At the r2SCAN+D3(BJ)-ATM level, Cu₂AgAl₃S₆ (No. 5) shows a mean electronic relative permittivity of 5.772 and a long-wavelength refractive index (mean over directions) of 2.403.
According to r2SCAN+D3(BJ), CuGaSiSe4 (I-4) has a mean electronic relative permittivity of 7.473 and a long-wavelength refractive index (mean over directions) of 2.734.
According to PBEsol, Na₂TlBiBr₆ (No. 146) has a mean electronic relative permittivity of 4.157, a long-wavelength refractive index (mean over directions) of 2.039 and a birefringence (extraordinary less ordinary index) of 0.013.
According to PBEsol, SrGa₂Se₂Te₂ (No. 66) (remark: doubtful) has a mean electronic relative permittivity of 8.296, a mean lattice thermal conductivity at 300 K of 1.394 W/(m K), a mean lattice thermal conductivity at 300 K with a single isotope of each element of 1.411 W/(m K) and a long-wavelength refractive index (mean over directions) of 2.880.
At the r2SCAN+D4 level, Rb₂TeSOF₄ (No. 8) shows a mean electronic relative permittivity of 2.521 and a long-wavelength refractive index (mean over directions) of 1.588.
Experimentally, SiC (P63mc) has an electronic permittivity of 6.84 (along c, long-wavelength limit of Cauchy fit to measured indices) and a refractive index of 2.6686 (2H, at 500 nm). Experimentally, SiC (α (4H or 6H)) has a size of the birefringence of 0.043 (single crystal, at 589 nm). At the LDA level, 2H-silicon carbide (No. 186) shows a mean electronic relative permittivity of 7.054, a long-wavelength refractive index (mean over directions) of 2.656 and a birefringence (extraordinary less ordinary index) of 0.067.
At the PBEsol level, LiIrS₂ (No. 194) (remark: doubtful) shows a mean electronic relative permittivity of 11.31 and a long-wavelength refractive index (mean over directions) of 3.362.
At the PBEsol level, CuPS3 (P42/mnm) (at 4 GPa) (remark: doubtful) shows a mean electronic relative permittivity of 8.707 and a long-wavelength refractive index (mean over directions) of 2.951.
Experimentally, Zn2SiO4 (R-3) has a refractive index of 1.72. According to PBEsol, zinc silicate (No. 36) has a mean electronic relative permittivity of 4.398 and a long-wavelength refractive index (mean over directions) of 2.097.
At the EV93 level, LiTaS₃ (No. 161) (remark: doubtful) shows a mean electronic relative permittivity of 11.77 and a long-wavelength refractive index (mean over directions) of 3.430.
According to r2SCAN+D3(BJ), ZnSc2SnN4 (I-4) (on the lattice of ZnAl2SnN4) has a mean electronic relative permittivity of 6.122, a long-wavelength refractive index (mean over directions) of 2.474 and a birefringence (extraordinary less ordinary index) of -0.014.
According to PBEsol, ordered Ba₀.₈₇₅Sr₀.₁₂₅O (No. 187) has a mean electronic relative permittivity of 4.600, a mean lattice thermal conductivity at 300 K of 2.585 W/(m K), a lattice thermal conductivity across the c axis at 300 K of 2.320 W/(m K), a lattice thermal conductivity along the c axis at 300 K of 3.116 W/(m K), a mean lattice thermal conductivity at 300 K with a single isotope of each element of 2.589 W/(m K) and a long-wavelength refractive index (mean over directions) of 2.145.
At the PBEsol level, CsCdCl2Br (P4/mmm) (remark: doubtful) shows a mean electronic relative permittivity of 3.823, a long-wavelength refractive index (mean over directions) of 1.955 and a birefringence (extraordinary less ordinary index) of 0.062.
At the PBEsol level, Al₇As₆Sb (No. 160) (remark: doubtful) shows a mean electronic relative permittivity of 9.962, a mean lattice thermal conductivity at 300 K of 33.38 W/(m K), a lattice thermal conductivity across the c axis at 300 K of 38.73 W/(m K), a lattice thermal conductivity along the c axis at 300 K of 22.69 W/(m K), a mean lattice thermal conductivity at 300 K with a single isotope of each element of 33.57 W/(m K) and a long-wavelength refractive index (mean over directions) of 3.156.
According to PBEsol, Cs₆B₂S₅O (No. 6) has a mean electronic relative permittivity of 2.491 and a long-wavelength refractive index (mean over directions) of 1.578.
At the PBEsol level, K₂SF₄Cl₂ (No. 87) shows a mean electronic relative permittivity of 2.696, a long-wavelength refractive index (mean over directions) of 1.642 and a birefringence (extraordinary less ordinary index) of 0.348.
According to BLYP, double perovskite strontium aluminum tantalate (No. 225) (biaxially strained by +3% in the (110) plane) has a mean electronic relative permittivity of 4.228 and a long-wavelength refractive index (mean over directions) of 2.056.
At the r2SCAN+D3(BJ)-ATM level, GaPTe₂Se₂ (No. 1) shows a mean electronic relative permittivity of 8.197 and a long-wavelength refractive index (mean over directions) of 2.863.
At the PBEsol level, PbB₂ZrO₆ (No. 148) shows a mean electronic relative permittivity of 4.320, a long-wavelength refractive index (mean over directions) of 2.078 and a birefringence (extraordinary less ordinary index) of -0.115.
At the PBEsol level, KInP₂S₆ (No. 44) shows a mean electronic relative permittivity of 6.066 and a long-wavelength refractive index (mean over directions) of 2.463.
According to r2SCAN, NaTlS₃ (No. 8) has a mean electronic relative permittivity of 5.797 and a long-wavelength refractive index (mean over directions) of 2.408.
At the LDA level, Sr₂CaSbBr₃ (No. 123) shows a mean electronic relative permittivity of 5.197 and a long-wavelength refractive index (mean over directions) of 2.280.
According to r2SCAN, La₄C₄SO₃ (No. 8) has a mean electronic relative permittivity of 4.589 and a long-wavelength refractive index (mean over directions) of 2.142.
According to r2SCAN, Hf₅SnSe₁₂ (No. 22) (remark: doubtful) has a mean electronic relative permittivity of 10.44 and a long-wavelength refractive index (mean over directions) of 3.231.
At the r2SCAN level, rubidium hexachloroplumbate (No. 225) shows a mean electronic relative permittivity of 3.028, a long-wavelength refractive index (mean over directions) of 1.740 and a birefringence (extraordinary less ordinary index) of 0.000.
In experiments on MgMoO4 (C2/m), the refractive index is 1.82 (powder, at 589 nm, least principal value, grain immersion in white light). According to LDA, wolframite-type magnesium molybdate has a mean electronic relative permittivity of 4.829 and a long-wavelength refractive index (mean over directions) of 2.197.
At the PBEsol level, Ge₄RuP₄ (No. 1) (remark: doubtful) shows a mean electronic relative permittivity of 17.75 and a long-wavelength refractive index (mean over directions) of 4.214.
At the r2SCAN level, NaHgSbTe₄ (No. 82) (remark: doubtful) shows a mean electronic relative permittivity of 7.420 and a long-wavelength refractive index (mean over directions) of 2.724.
According to AK13, half-Heusler TiIrSb (No. 216) has a mean electronic relative permittivity of 16.84, a long-wavelength refractive index (mean over directions) of 4.103 and a birefringence (extraordinary less ordinary index) of 0.000.
At the PBEsol level, CsInTe (No. 156) (remark: doubtful) shows a mean electronic relative permittivity of 7.643 and a long-wavelength refractive index (mean over directions) of 2.765.
According to PBEsol, Mg₂ZnS₂Te (No. 36) has a mean electronic relative permittivity of 5.480 and a long-wavelength refractive index (mean over directions) of 2.341.
At the r2SCAN+D3(BJ) level, NaLiCa2AsP (Pm) (2 + 2 superlattice) shows a mean electronic relative permittivity of 5.644 and a long-wavelength refractive index (mean over directions) of 2.376.